Benchmark for HoCr2Si2 (I4/mmm)

Volume: calculated: DFT-r2SCAN 16.72 Å³/atom | lab: 16.07 Å³/atom (diffraction)